Calculated properties

[HSE12s] WC-type molybdenum phosphide: density of states within about 0.2 eV of the Fermi level = 0.292 states/eV per atom, mean Fermi velocity = 7.801 10⁵ m/s
[HSE] monoclinic ordered Na0.5Li0.5AgSrS2 (space group Cm) (remark: doubtful: it includes the strain energy of another functional's geometry): energy of mixing from NaLi3Sr2S4 and NaAg3Sr2S4 in the Cm structure = -7.392 meV/atom
[LDA (VWN)] hexagonal LaZr3 (space group P-6m2): density of states within about 0.2 eV of the Fermi level = 1.188 states/eV per atom, mean Fermi velocity = 2.619 10⁵ m/s
[GW (G₀W₀@r2SCAN)] tetragonal CuAl2AsTe2 (space group I-4m2): theoretical smallest direct gap = 1.560 eV
[r2SCAN+rVV10] Heusler NbCo2Al (space group Fm-3m): density of states within about 0.2 eV of the Fermi level = 0.210 states/eV per atom, mean Fermi velocity = 4.544 10⁵ m/s, spin polarisation near the Fermi level = 99.98 %, largest spin moment on one atom = 1.182 μB [experiment: ordered moment = 0.67 μB (for Co)]
[DFT-LDA] trigonal Sn2SiC (space group P3m1), -1% uniaxial strain along [0001] (remark: doubtful): mean Fermi velocity = 3.382 10⁵ m/s
[r²SCAN] hexagonal MgLaZn (space group P-62m): formation energy = -0.29 eV per atom
[r²SCAN] CsAgCl2 (space group P4/nmm): theoretical smallest direct gap = 3.102 eV
[HSE] Hf6VMoSi4 (space group C2/m) (remark: doubtful: the average over energy may be far from the value at the Fermi level itself, and can even change the other way): density of states within about 0.4 eV of the Fermi level = 0.511 states/eV per atom
[AM05] LiAg2In3O6 (space group C2/m): mean electron effective mass = 0.38 electron masses
[vdW-DF2] tetragonal ordered Mg0.25Zn0.75O (space group P-4m2): formation energy = -2.06 eV per atom
[optB88-vdW] tetragonal SrAgCuGe2 (space group I-4m2): volume = 20.4 Å³ per atom
[HSE] tetragonal aluminum tantalate (space group I41md): theoretical band gap = 4.35 eV
[PET-OMat-S (machine-learned potential)] orthorhombic TaV3WRu (space group Imm2): formation energy = -0.18 eV per atom
[r²SCAN] monoclinic KRbCaZn2Se4 (space group Cm) (remark: without LO-TO splitting): highest zone-center phonon frequency = 249 cm⁻¹
[DFT-LDA] HfRuIrGa (space group F-43m): bulk modulus = 251 GPa
[GGA-PBEsol] trigonal HfW4VN6 (space group P3m1) (remark: not the ground state; doubtful; without LO-TO splitting): highest zone-center phonon frequency = 612 cm⁻¹
[DFT-LDA] cubic CaZrZnGa (space group F-43m): theoretical band gap = 0.00 eV
[DFT-LDA] monoclinic ordered HgBr1.5I0.5 (space group Cm): lowest optical phonon at the zone centre (negative if imaginary) = 13.60 cm⁻¹
[HSE] rhombohedral Mg2RuGa3 (space group R-3m), -2% biaxial strain in the (0001) plane (remark: without LO-TO splitting): highest zone-center phonon frequency = 333 cm⁻¹
[GGA-PBEsol] LaAl2SiSn (space group P3m1): resistivity at 300 K = 32.8 μΩ cm
[r2SCAN-L] orthorhombic YGe3 (space group Cmcm): density of states within about 0.2 eV of the Fermi level = 0.307 states/eV per atom
[r2SCAN0] SnPb6S3Te4 (space group Cm): theoretical smallest direct gap = 1.705 eV
[HSE] trigonal Sc3InO6 (space group P-3m1): formation energy = -3.12 eV per atom
[r²SCAN] TiSi3C4 (space group R3m): mean electron effective mass = 0.87 electron masses
[rVV10] trigonal ZrHf2SSe5 (space group P3m1), -1% uniaxial strain along [11-20]: volume = 25.2 Å³ per atom
[MACE-MPA-0 (machine-learned potential)] tetragonal ordered Rb0.5K0.5SnSb (space group P4mm): volume = 38.7 Å³ per atom
[GGA-PBEsol] tetragonal LaHf2Ga2 (space group I4/mmm): bulk modulus = 88 GPa
[HSE] monoclinic Ge3Si6C (space group Cm): formation energy = 0.21 eV per atom
[GGA-PBEsol] orthorhombic WRu2Ag (space group Cmcm): density of states within about 0.2 eV of the Fermi level = 1.018 states/eV per atom, shear modulus (Hill average) = 88.63 GPa, Young's modulus (Hill average) = 238.7 GPa, Poisson's ratio (Hill average) = 0.346, longitudinal speed of sound in a polycrystal = 5.168 km/s, transverse speed of sound in a polycrystal = 2.506 km/s
[PET-MAD-S 1.6 (machine-learned potential)] hexagonal MgYAu2 (space group P63/mmc): formation energy = -0.81 eV per atom
[AM05] FeAl (space group Pm-3m) (remark: without LO-TO splitting): highest zone-center phonon frequency = 364 cm⁻¹